Crystal  Symmetry  Case  Functional  Cell volume per atom [Å³ per atom]  observed
rhombohedral BaTiO₃  R3m  -0.8% uniaxial strain parallel to [11̄00]  rigid-ion Morse (force field)  12.8  unstrained BaTiO3 (R3m): volume 12.83 Å³/atom (diffraction)
GaNbO₄ (gallium niobium oxide)  I4̄  +1% uniaxial strain parallel to [110]  r2SCAN meta-GGA  25.0  unstrained GaNbO4 (C2): volume 12.59 Å³/atom (diffraction)
SrCu₃S₄ (strontium copper sulfide)  Cmmm  -  DFT (PBEsol)  21.4  -
CsSnGaF₆ (cesium tin gallium fluoride)  P1  -1.2% uniaxial strain parallel to [001]  HSE06 hybrid DFT  19.1  -
Cu2Sb-type MnAlGe  P4/nmm  under an applied pressure of 15 GPa  r²SCAN+rVV10  13.3  MnAlGe (P4/nmm) at ambient pressure: volume 15.15 Å³/atom (diffraction)
Ga₂Te₃ (gallium telluride)  I4₁md  -  r2SCAN meta-GGA  35.7  -
ZnSe (zinc selenide)  Fm3̄m  +2% isotropic strain within the (001) plane  r2SCAN meta-GGA  19.2  unstrained ZnSe (F-43m): volume 22.55 Å³/atom (diffraction)
Ba₃NiO₄ (barium nickel oxide)  R3̄c  -1.2% uniaxial strain parallel to [112̄0]  HSE06 hybrid DFT  18.4  -